beta-germanium nitride(0001) (No. 176), film thickness 7.8 Å | HSE06@PBE | valence band maximum below the vacuum level 6.78 eV
orthorhombic strontium disilicide (No. 62), neutral silicon-site vacancy (site 2 of 3), 24-atom host supercell, Si-rich regime | PET-OMat-S (machine-learned potential) | defect formation enthalpy ΔH_f 1.12 eV
rhombohedral NbTaLi2O6 (No. 146), neutral oxygen-site vacancy (site 2 of 2), 40-atom cell, chemical potentials of the pure elements | DFT (PBEsol) | defect formation enthalpy ΔH_f 6.35 eV
monoclinic Ge3Si3N8 (No. 5), neutral nitrogen-site vacancy (site 2 of 4), 28 atoms per supercell | PBE+D3(BJ) | total magnetization of the cell 0.963 Bohr magnetons | largest atomic spin magnetic moment 0.149 Bohr magnetons
monoclinic Mg2SSe (No. 12), neutral sulfur-site vacancy, in-plane biaxial strain of -2.4%, (11-20) orientation (pseudocubic {110}), 72-atom simulation cell | HSE06@PBE | calculated width of the largest electronic gap close to E_F 1.754 eV | calculated highest occupied to lowest unoccupied eigenvalue gap 1.754 eV
tetragonal Ti2CaSrO6(100) (No. 121), film thickness 5.4 Å | DFT (PBEsol) | E_vac − E_CBM 2.39 eV
tetragonal sodium carbide(110) (No. 142), film thickness 11.9 Å | DFT-LDA | E_vac − E_CBM 1.95 eV
monoclinic NiPtGeSi (No. 11) | DFT (PBE) | unit-cell parameter a 5.377 angstrom | b lattice parameter 3.576 angstrom | length of lattice vector c 6.090 angstrom | theoretical density 10.05 g/cm3 | average nearest-neighbor distance 2.386 angstrom | interaxial angle β in the conventional cell 90.05 degrees
rock-salt hafnium nitride(001), film thickness 8.9 Å | DFT-LDA | average nearest-neighbor distance 2.161 angstrom | film thickness t from the outermost nuclear positions 6.764 angstrom | shortest interatomic contact 2.087 angstrom
h-magnesium oxide (No. 194) | DFT (PBEsol) | volume per atom 11.1 Å3/atom; vs experimental value: MgO (Fm-3m): volume 9.31 Å³/atom (296 K, diffraction)
hexagonal SnMn3 (No. 194) | DFT (PBE) | unit-cell parameter a 5.447 angstrom | length of lattice vector c 4.313 angstrom | theoretical density 8.498 g/cm3 | average nearest-neighbor distance 2.529 angstrom | shortest interatomic contact 2.463 angstrom; vs experimental value: a = 5.665, c = 4.533 Å (Ni3Sn (D0_19) type, Mn-saturated at 490-640 C, X-ray diffraction)
ZnCd3O4 (P-43m) | vdW-DF | K_0 96 GPa